Computed values

Q: What does HSE06 give for WMoPt2 [P4/mmm] (on the lattice of WMoRh2) (remark: without LO-TO splitting)?
A: The highest optical phonon frequency at Γ is 255 cm^-1.

Q: What does r2SCAN+D3(BJ) give for orthorhombic CSe₂ (carbon diselenide) [Cmce] (under an applied pressure of 4.5 GPa)?
A: The calculated minimum vertical band gap is 1.471 eV.

Task: estimate the HSE06 result for monoclinic Bi₃Pb₂Zn₂As [C2].
Answer: Debye temperature from elastic wave velocities 155.9 K

In the lab, Ga0.2In0.8N (alloy, P63mc) shows a band gap of 0.98 eV (film, 10 K, photoluminescence).
Q: What does LDA give for rhombohedral GaIn₄N₅ [R3̄m]?
A: The calculated E_gap is 0.3 eV.

Task: estimate the r²SCAN result for rhombohedral Cd₅S₂Se₃ [R3m] ((0001)-plane biaxial strain: +1%, cell clamped out of plane).
Answer: calculated minimum vertical band gap 1.041 eV

When SiC (R3m) at ambient pressure is measured, the volume is 10.33 Å³/atom (diffraction).
Q: What does vdW-DF2 give for orthorhombic SiC (silicon carbide) [I2₁2₁2₁] (under an applied pressure of 5 GPa)?
A: The V/N is 11 Å^3/atom.

Q: What does PET-OMAD-S (machine-learned potential) give for cubic GaIrRuHf [F4̄3m] (remark: without LO-TO splitting)?
A: The highest optical phonon frequency at Γ is 202 cm^-1.

Task: estimate the r²SCAN result for orthorhombic VC (vanadium carbide) [Cmcm] (cell parameters taken from VB) (remark: without LO-TO splitting).
Answer: highest optical phonon frequency at Γ 489 cm^-1

Task: estimate the r2SCAN+D3(BJ) result for orthorhombic Ta₆Te₃S [Amm2] (-1% [010] uniaxial strain).
Answer: V/N 21 Å^3/atom

Experiment gives unstrained CaO (Fm-3m) a band gap of 7.0 eV.
Q: What does TPSS give for CaO (calcium oxide) (-2% isotropic strain within the (111) plane)?
A: The calculated E_gap is 3.8 eV.

Q: What does HSE06 give for monoclinic Cd₆Te₃S₂Se [Cm]?
A: The mass per unit volume is 5.410 g/cc, the mean distance to the closest neighbouring atom is 2.642 Å, the lattice parameter a is 7.673 Å, the cell parameter along the b axis is 13.27 Å, the lattice parameter c is 7.239 Å and the angle β between the conventional lattice vectors a and c is 90.01 °.

Task: estimate the HSE06 result for rhombohedral GaCo₃Sc₂ [R3̄m] (under an applied pressure of 10 GPa) (remark: without LO-TO splitting).
Answer: highest optical phonon frequency at Γ 405 cm^-1

Task: estimate the r²SCAN result for tetragonal OsBeGe [I4mm] (remark: doubtful).
Answer: harmonic mean of the directional hole effective masses 0.257 m_e

Q: What does PBEsol give for orthorhombic MoV₂O₈ [Cmm2] (+2% [001] uniaxial strain, lateral dimensions fixed)?
A: The calculated E_gap is 0.9 eV.

Task: estimate the LDA result for tetragonal Al₄MgAgLa [P4/mmm].
Answer: D(E) averaged from about 0.2 eV below to about 0.2 eV above E_F 0.373 states/eV per atom

Task: estimate the PBEsol result for trigonal Sn₂Zr₄CN [P3̄m1].
Answer: V/N 17 Å^3/atom